Simulation summary

MoCoNiSi6 (space group I4mm), +1.5% biaxial strain in the (001) plane
functional: PET-OMAD-S (machine-learned potential)
volume: 14 Å³ per atom

Ge2Si5C5 (space group Cm), 8 GPa
functional: r²SCAN
remark: doubtful: the cells may differ in a second way, such as a distortion that only some of them made, so their differences needn't come from the stated change
volume: 12 Å³ per atom

MgScAlO4 (space group R3m)
functional: PBE
volume: 11 Å³ per atom

GeSi5C6 (space group P3m1)
functional: PET-OMat-S (machine-learned potential)
volume: 11 Å³ per atom

TiIn (space group P4/mmm), +1.5% uniaxial strain along [100]
functional: PBE
volume: 19 Å³ per atom

FeZnTi2O6 (space group P1)
functional: PBE+U
volume: 11 Å³ per atom

VSi5C6 (space group P-4m2)
functional: GFN1-xTB (tight binding)
volume: 11 Å³ per atom

ScVSiGe (space group Pmc21), -2.4% biaxial strain in the (100) plane
functional: PBEsol
volume: 15 Å³ per atom

K2TaAsO6 (space group Fm-3m)
functional: PBEsol
volume: 11 Å³ per atom

MnPtGa (space group P63/mmc), under biaxial strain of -1.6% in the (0001) plane
functional: LDA
volume: 13 Å³ per atom
lab value: unstrained MnPtGa (P63/mmc): volume = 15.08 Å³/atom (diffraction)

tetragonal magnesium difluoride, 10 GPa
functional: MACE-MPA-0 (machine-learned potential)
volume: 10 Å³ per atom
lab value: MgF2 (P42/mnm) at ambient pressure: volume = 10.88 Å³/atom (diffraction)

alpha-germanium monotelluride, 1 GPa
functional: r²SCAN
volume: 27 Å³ per atom
lab value: GeTe (Fm-3m) at ambient pressure: volume = 27.27 Å³/atom (diffraction)

MnSn2 (space group I4/mcm), -0.75% biaxial strain in the (100) plane
functional: PET-OMat-S (machine-learned potential)
volume: 19 Å³ per atom
lab value: unstrained MnSn2 (I4/mcm): volume = 19.94 Å³/atom (157 K, diffraction)

Mg3Cd3Zn2O8 (space group Pmm2), under biaxial strain of -3% in the (001) plane
functional: MACE-MPA-0 (machine-learned potential)
volume: 11 Å³ per atom

Ba2CdSnH8 (space group P4mm)
functional: PBE+D3(BJ)
volume: 14 Å³ per atom

Ga2Al2P3As (space group R3m)
functional: PBEsol
volume: 21 Å³ per atom

NbMoW2S4Se4 (space group P-6m2)
functional: LDA
volume: 18 Å³ per atom

NaCl-type hafnium monocarbide
functional: vdW-DF-cx
volume: 12 Å³ per atom

Fe3Pt2Ni3 (space group Pmmm), under biaxial strain of -0.5% in the (010) plane
functional: EAM (force field)
volume: 12 Å³ per atom

MoSi2-type Hf2Cu
functional: PBE
volume: 19 Å³ per atom
lab value: volume = 18.64 Å³/atom (diffraction)

ZnS (space group P63mc), +1% biaxial strain in the (0001) plane
functional: Stillinger-Weber (force field)
volume: 20 Å³ per atom
lab value: unstrained ZnS (10-layer polytype, P63mc): volume = 19.76 Å³/atom (diffraction)

wurtzite Si0.5Ge0.5 (space group P63mc), under biaxial strain of -1.6% in the (0001) plane
functional: PBE
volume: 21 Å³ per atom

InB2As3 (space group P-6m2)
functional: optB88-vdW
volume: 20 Å³ per atom

Ge2Si (space group Imm2)
functional: CHGNet 0.3.0 (machine-learned potential)
volume: 23 Å³ per atom